{"formula": "AgHC2O2", "sg": "#14", "xc": "r2SCAN+rVV10", "atomic volume [Å³ per atom]": 10.6}
{"formula": "Ni2Si3", "sg": "#194", "case": "dilute Pd impurity", "xc": "r²SCAN", "ΔH_sol(Pd on Ni site) [eV]": -0.39, "E_sol(Pd_Ni) at the solubility limit [eV]": 0.61, "relaxation volume of Pd on the Ni site [Å3]": 7.4, "Pd_Ni–vacancy binding energy [eV]": 0.22}
{"formula": "ZrTiC2", "sg": "R-3m", "xc": "r²SCAN", "shear modulus of elasticity [GPa]": 175, "Young modulus [GPa]": 423}
{"formula": "SrCa7Mg4O12", "sg": "#156", "case": "(11-20) face", "xc": "r²SCAN", "E_surf [J m⁻²]": 1.08}
{"formula": "Ta2Si", "sg": "#140", "xc": "r²SCAN", "ρ [g/cm^3]": 13.48, "energy relative to the most stable decomposition products [meV atom⁻¹]": -4, "crystal binding energy relative to isolated atoms [eV per atom]": 7.47, "D(EF) [per eV per atom]": 0.47, "observed": "density = 13.54 g/cm³ (tetragonal, X-ray density)"}
{"formula": "NaMo6Se8", "sg": "#148", "case": "(01-12) face", "xc": "r²SCAN", "electron work function [eV]": 5.18}
{"formula": "Ca3Ir4Si4", "sg": "I-43m", "xc": "r²SCAN", "formation energy from the elements [eV per atom]": -0.97}
{"formula": "NiAs-type MnAs", "xc": "the RPA on formation and cohesion (on r2SCAN's orbitals)", "remark": "from α-Mn and grey As", "formation energy E_f at the RPA level [eV per atom]": -0.37, "observed": "formation enthalpy = -56.9 kJ/mol"}
{"formula": "La2Be2GeO7", "sg": "P-421m", "case": "interstitial F", "xc": "r2SCAN, against HSE06's band edges", "donor level below the CBM [eV]": 4.32, "acceptor ionization energy [eV]": 1.64, "deepest defect level measured from the nearest band edge [eV]": 1.64}
{"formula": "Rb2AgVSe4", "sg": "#70", "case": "(012) face", "xc": "r2SCAN+rVV10", "E_surf [J m⁻²]": 0.28}
{"formula": "K2SnTe3", "sg": "Cmce", "xc": "r2SCAN+rVV10", "ρ [g/cm^3]": 4.48, "energy relative to the most stable decomposition products [meV atom⁻¹]": -17, "crystal binding energy relative to isolated atoms [eV per atom]": 2.96}
{"formula": "ZrV2C", "sg": "#65", "case": "(100) face", "xc": "r2SCAN+rVV10", "electron work function [eV]": 4.19}
{"formula": "molybdomenite (PbSeO3)", "xc": "r²SCAN", "electron effective mass [mₑ]": 0.56}
{"formula": "delafossite LuAgO2", "xc": "HSE06", "computed direct band gap [eV]": 4.38, "computed band gap including spin-orbit coupling [eV]": 3.47}
{"formula": "Ca3Co2Ge3O12", "sg": "Ia-3d", "xc": "r2SCAN+U", "atomic volume [Å³ per atom]": 11.6}
{"formula": "CdIn2GeN4", "sg": "#121", "xc": "r2SCAN+rVV10", "ρ [g/cm^3]": 6.88, "energy relative to the most stable decomposition products [meV atom⁻¹]": 12, "crystal binding energy relative to isolated atoms [eV per atom]": 3.88}